DFT results

[DFT (r2SCAN)] Mn₄RuGa₅ (1 0 0) (space group P4/m, tetragonal): workfunction = 4.37 eV
[DFT (r2SCAN)] Lu₂GeTe (space group R3̄m, rhombohedral): volume per atom = 25.9 A^3/atom
[DFT (PBEsol)] ZrTi₃N₄ (space group Cmmm, orthorhombic): ω_log = 32.6 meV, London penetration depth λL in the clean limit = 35 nm, intrinsic coherence length ξ0 = 56 nm, relative spread of the superconducting gap Δk across the Fermi surface = 39 %, λ × mean-squared phonon energy = 1183 meV²
[hybrid DFT (HSE06)] BaCu₂GeSe₄ (space group P3₁21, trigonal): calculated energy band gap = 1.60 eV; vs expt.: optical gap 1.91 eV (at an unstated temperature)